First-principles data

PBE0 run on orthorhombic ordered In0.25Al0.75Sb (No. 25), +1.6% uniaxial strain parallel to [100] finished: computed min. direct gap = 2.231 eV
DD-r2SCANH run on tetragonal LiSrP (No. 129) finished: computed min. direct gap = 1.708 eV
HSE run on orthorhombic CsIO3 (cesium iodate) (No. 31) finished: computed min. direct gap = 4.480 eV [experimental value: CsIO3 (R3m): band gap 4.2 eV (powder)]
GGA-PBEsol run on Mg2ZrGeN4 (Pmn21) finished: computed min. direct gap = 2.887 eV
HSE run on NaAlAsH (P63mc), -1% uniaxial strain along [11-20] finished: computed min. direct gap = 3.415 eV
HSE12s run on Ge3Si3C2 (Pmm2) finished: computed min. direct gap = 0.366 eV
OFR2 run on orthorhombic ordered Al0.8Ga0.2N (No. 71) finished: computed min. direct gap = 3.507 eV
MS1 run on β-vanadium pentoxide (No. 11), +2.4% uniaxial strain parallel to [100] finished: computed min. direct gap = 2.236 eV [experimental value: unstrained V2O5 (Pmmn): smallest direct gap 2.3 eV (powder, diffuse reflectance)]
DD-r2SCANH+SOC run on 3R-tungsten diselenide finished: computed min. direct gap = 1.743 eV [experimental value: WSe2 (2H, P63/mmc): smallest direct gap 1.78 eV (single crystal, 117 K, A exciton series limit, n = 2 to 5, thickness above 200 nm, exciton absorption series)]
revPBE0 run on tetragonal InAl2N3 (No. 119), +1% isotropic strain within the (001) plane finished: computed min. direct gap = 3.651 eV
r2SCAN+D3(BJ) run on rhombohedral ordered Mg0.4Zn0.6Se0.8Te0.2 (No. 160), -1.2% uniaxial strain parallel to [1-100] finished: computed min. direct gap = 1.094 eV
HSE run on tetragonal HfThCl8 (No. 119), +1.5% isotropic strain within the (110) plane finished: computed min. direct gap = 4.715 eV
HSE run on rhombohedral K4ZnSb2 (No. 166) finished: computed min. direct gap = 1.484 eV
r2SCANh run on Ag2GeTe3 (Cmc21), on the lattice of Ag2SiTe3 finished: computed min. direct gap = 0.793 eV
HSE run on MgV2O6 (C2/m), +0.8% biaxial strain in the (001) plane (remark: doubtful: this method may have relaxed the cell to another structure than the given one) finished: computed min. direct gap = 4.342 eV
TASK run on Sc3InY2N6 (P3m1) finished: computed min. direct gap = 1.909 eV
GW (G0W0 from r2SCAN) run on rhombohedral CaGa2As2 (No. 166) finished: computed min. direct gap = 0.618 eV
HSEsol run on O1-NiO2 (P-3m1) finished: computed min. direct gap = 2.715 eV
r2SCAN+SOC run on trigonal LuSc5N6 (No. 164) finished: computed min. direct gap = 1.107 eV
r2SCAN0+SOC run on rhombohedral BeCd2Zn5Te8 (No. 160) finished: computed min. direct gap = 2.520 eV
HSE run on orthorhombic Cu2GeO3 (No. 44) (remark: doubtful) finished: computed min. direct gap = 1.432 eV
TPSSh run on rhombohedral K2PbSe2O8 (No. 166) finished: computed min. direct gap = 5.294 eV
CAM-B3LYP run on tetragonal Li2AuH5 (No. 107) finished: computed min. direct gap = 5.877 eV
WC run on rhombohedral GaAlO3 (No. 148) finished: computed min. direct gap = 4.255 eV [experimental value: GaAlO3 (alloy, R-3c): band gap 6.45 eV (film, XPS energy-loss onset)]